ordered TiNiGe0.5Si0.5 [P4mm]
functional: r2SCAN-L
V/N: 13.7 Å³/atom

TaNbInC [P-6m2]
functional: PET-MAD-S 1.6 (machine-learned potential)
V/N: 15.7 Å³/atom

AuF3 [P6322]
functional: DFT-HSE06
V/N: 14.8 Å³/atom

dhcp Pd
functional: MEAM (force field)
V/N: 14.7 Å³/atom
measured: Pd (Fm-3m): volume 14.71 Å³/atom (diffraction)

ScHf3N2S2 [P3m1]
functional: DFT-r2SCAN
V/N: 14.3 Å³/atom

ordered Hf0.5Ti0.5Ga [P4/mmm]
functional: r2SCAN+rVV10
V/N: 16.6 Å³/atom

InAl5As3Sb3 [P3m1]
functional: DFT-HSE06
V/N: 27.0 Å³/atom

Mg2GeO4 [I-42m]
functional: DFT-HSE06
V/N: 13.4 Å³/atom
measured: Mg2GeO4 (Fd-3m): volume 10.01 Å³/atom (diffraction)

ordered CsSnCl2.5I0.5 [Amm2], +2% isotropic strain within the (001) plane
functional: DFT-r2SCAN
V/N: 38.9 Å³/atom

CsInBr2 [C2/c]
functional: DFT (LDA)
remark: doubtful: it relaxed to a cell whose proportions differ from the given one's by over 8%
V/N: 35.9 Å³/atom

Ga2GeTe [I-42d]
functional: PET-MAD-S 1.6 (machine-learned potential)
V/N: 26.4 Å³/atom

Nb4Al3 [P6/mmm]
functional: PET-MAD-S 1.6 (machine-learned potential)
V/N: 16.7 Å³/atom

Mo3Zn [Pm-3n]
functional: PET-OMat-S (machine-learned potential)
V/N: 15.2 Å³/atom

AgCu2Br4 [I-4]
functional: OFR2
V/N: 25.6 Å³/atom

Zr4Al5B3 [P-6m2]
functional: DFT-HSE06
V/N: 15.1 Å³/atom

Mg2Pb2SnS5 [R3m], at 1 GPa
functional: r2SCAN+SOC
V/N: 22.2 Å³/atom

YBiS3 [P21/m]
functional: DFT-r2SCAN
V/N: 24.3 Å³/atom

rock-salt CaO [Fm-3m]
functional: DFT (LDA)
V/N: 13.1 Å³/atom
measured: volume 13.95 Å³/atom (298 K, diffraction)

GaAl4NAs4 [Imm2], at 6 GPa
functional: r2SCAN+SOC
V/N: 18.8 Å³/atom

Ti2FeCoAl8 [I4/mmm]
functional: PET-OMat-S (machine-learned potential)
V/N: 14.5 Å³/atom

HfZrSnN [P-6m2]
functional: DFT-r2SCAN
V/N: 17.0 Å³/atom

CdGa4Sb4Te [R3m]
functional: r2SCAN+D3(BJ)-ATM
V/N: 29.6 Å³/atom

Ba2GeO4 [I4/mmm], uniaxial strain ∥ [001]: +1%
functional: DFT-HSE06
V/N: 14.8 Å³/atom

rock salt LaO [Fm-3m], -3% isotropic strain within the (001) plane
functional: TM
V/N: 16.1 Å³/atom